Calculated properties

1. Rb₂CaZn₂S₄ [C2/m, #12]: r2SCAN mean electron mass 0.30 m_e
2. MgCu₂Zn₄ [I4/mmm, #139], (101) surface, 7.7 Å film: LDA (remark: doubtful: it includes the strain energy of another functional's geometry) surface energy 1.47 J/m2
3. Zr₂AuAg [P4/mmm, #123]: WC density of states within about 0.2 eV of the Fermi level 1.120 states/eV per atom, mean Fermi velocity 4.372 10⁵ m/s
4. BaPd₂PSb [Fmmm, #69], As substitutional on P (AsP), 1 in 6: r²SCAN+SOC density of states within about 0.4 eV of the Fermi level 0.401 states/eV per atom
5. GaAlSeS [P3̄m1, #164], two-dimensional structure, 1 layer: r2SCAN (remark: doubtful) electron affinity 3.39 eV
6. MgPb₃S₂Se₂ [R3m, #160], (112̄0) surface, 8.2 Å film: PBEsol ionization energy 4.88 eV
7. Föppl-structure lithium peroxide, Cu substitutional on Li (CuLi) (site 2 of 2), 1 in 16: PBEsol (remark: doubtful: the moment doesn't fit the electron count, so bands are partly filled on this k-mesh) net spin moment of the cell 1.229 μB, largest spin moment on one atom 0.187 μB
8. Sr₃SeTe₂ [P3̄m1, #164], neutral Se self-interstitial (Seᵢ), 24-atom cell: HSE06 theoretical widest gap near the Fermi level 2.553 eV, theoretical gap between filled and empty levels 2.553 eV
9. Ba₃FeSb₂O₆ [P3̄m1, #164], (101̄0) surface, 10.0 Å film: vdW-DF (remark: not the ground state) density of states within about 0.2 eV of the Fermi level 0.278 states/eV per atom, spin polarisation near the Fermi level -69.47 %, largest spin moment on one atom 3.559 μB
10. FeCo₅Pd₂ [P3m1, #156], (112̄0) surface, 5.1 Å film: PBEsol mean distance to the nearest neighbour 2.382 Å, distance between the film's outermost nuclei 4.299 Å, shortest distance between two atoms 2.311 Å
11. Y₃Pd₂Al [P4/mmm, #123]: r2SCAN volume 22.2 Å³/atom
12. Nb₂Ru₆B [Fm3̄m, #225], (111) surface, 4.5 Å film: BEEF-vdW work function 5.12 eV
13. V₂MoPd [P4/nmm, #129]: PBEsol (remark: doubtful: the average over energy may be far from the value at the Fermi level itself, and can even change the other way) density of states within about 0.4 eV of the Fermi level 0.846 states/eV per atom
14. Zr₃Ti₃GaBi₂ [P6̄2m, #189]: MACE-MPA-0 (machine-learned potential) energy of formation -0.39 eV/atom
15. Ti₂Al [I4/mmm, #139], neutral interstitial H atom (Hᵢ), 27-atom cell: r2SCAN density of states within about 0.4 eV of the Fermi level 0.783 states/eV per atom
16. LuBiO₄ [P2/c, #13], (001) surface, 5.4 Å film: r2SCAN (remark: doubtful: it includes the strain energy of another functional's geometry) surface energy 1.11 J/m2
17. MgSc₅Zn₄ [P4/mmm, #123]: r2SCAN density of states within about 0.2 eV of the Fermi level 0.835 states/eV per atom
18. ZrTe2 [C2/m]: MACE-MPA-0 (machine-learned potential) energy of formation -0.85 eV/atom; vs observed: ZrTe2 (P-3m1): formation enthalpy -294.1 kJ/mol, or -1.016 eV/atom (powder, 298.15 K, fluorine combustion calorimetry)
19. LaZnAsN [P63mc]: PET-OMAD-S (machine-learned potential) (remark: without LO-TO splitting) top optical phonon 537 cm-1
20. InAlGaBP₄ [Pm, #6]: TASK theoretical band gap 1.13 eV
21. TlHBr₂ [I4/mcm, #140], (100) surface, 11.0 Å film: HSE06 electron affinity 3.05 eV
22. La₄PSb₂As [Cmmm, #65]: r2SCAN volume 32.1 Å³/atom
23. FeCoPd₂ [I4/mmm, #139], (100) surface, 3.7 Å film: EAM (force field) surface energy 1.79 J/m2
24. TiIn₇As₅Sb₃ [Cm, #8], far pair: HSE06 theoretical widest gap near the Fermi level 0.448 eV, theoretical gap between filled and empty levels 0.448 eV, net spin moment of the cell 2 μB, largest spin moment on one atom 0.893 μB
25. Mn₃Fe₆PdNi₂ [P4mm, #99], Ge substitutional on Ni (GeNi) (next to 8 Fe and 4 Mn), 1 in 8: r2SCAN lattice constant a 3.670 Å, lattice constant c 11.36 Å, mean distance from the doped site to its 12 nearest neighbours 2.654 Å, change in volume per atom 0.572 %
26. Ti₄W [P2₁/m, #11], (001) surface, 20.7 Å film: HSE12s density of states within about 0.2 eV of the Fermi level 0.832 states/eV per atom
27. Ni₂AuIn₄, (101̄1) slab, about 7 Å thick (on the ordered crystal's own axes): SOGGA density of states within about 0.2 eV of the Fermi level 0.588 states/eV per atom
28. Ca₂PtRhSi₂ [P2₁/m, #11]: r2SCAN density of states within about 0.4 eV of the Fermi level 0.514 states/eV per atom
29. HfZrNb₂Sn₂ [Fmm2, #42]: PBEsol volume 20.5 Å³/atom
30. Hf₃Te₂ [I4/mmm, #139], Mo substitutional on Hf (MoHf) (13-fold site), 1 in 15: rev-vdW-DF2 density of states within about 0.4 eV of the Fermi level 0.541 states/eV per atom
31. LaPtGe₃ [I4mm, #107], (100) surface, 9.0 Å film: WC theoretical band gap 0.00 eV
32. La2Au3GaAl4 [P-4m2], neutral Al-on-La antisite, 30-atom cell, from the pure elements: r²SCAN+SOC (remark: doubtful: it includes the strain energy of another functional's geometry) defect formation energy 3.85 eV